{"formula": "C20H14F4O4", "sg": "P-1", "case": "at 2 GPa", "xc": "r²SCAN+D3(BJ)", "volume [Å³ per atom]": 8.8, "observed": "C20H14F4O4 (P-1) at ambient pressure: volume = 10.13 Å³/atom (203 K, diffraction)"}
{"formula": "CTe₂ (carbon ditelluride)", "sg": "Cmce", "xc": "r²SCAN+rVV10", "density [g/cm³]": 4.431, "mean distance to the nearest neighbour [Å]": 1.909, "lattice constant a [Å]": 6.950, "lattice constant b [Å]": 6.299, "lattice constant c [Å]": 9.150, "shortest distance from Te to another atom [Å]": 1.909}
{"formula": "ZrNbCu₂Sn₄", "sg": "Cm", "xc": "HSE", "density of states within about 0.4 eV of the Fermi level [states/eV per atom]": 0.250}
{"formula": "Sr₂SnI₆", "sg": "R3̄m", "xc": "PBE0", "calculated band gap [eV]": 3.15}
{"formula": "La2Si2O7", "sg": "C2/m", "xc": "GGA-PBEsol", "electron effective mass [electron masses]": 0.61}
{"formula": "half-Heusler NbIrGe", "sg": "F4̄3m", "xc": "MN15-L", "remark": "doubtful", "hole mass (harmonic mean over directions) [m_e]": 0.389}
{"formula": "C₄H₅F₂NO₂", "sg": "P2₁/c", "case": "at a pressure of 3 GPa", "xc": "rVV10", "volume [Å³ per atom]": 7.9, "observed": "C4H5F2NO2 (P21/c) at ambient pressure: volume = 9.49 Å³/atom (293 K, diffraction)"}
{"formula": "AgBiOSe", "sg": "P4/nmm", "xc": "SevenNet-l3i5 (machine-learned potential)", "shear modulus (Hill average) [GPa]": 20.57, "Young's modulus (Hill average) [GPa]": 56.25, "elastic constant C11 [GPa]": 116.7, "elastic constant C12 [GPa]": 61.37, "elastic constant C13 [GPa]": 49.03, "elastic constant C33 [GPa]": 91.06}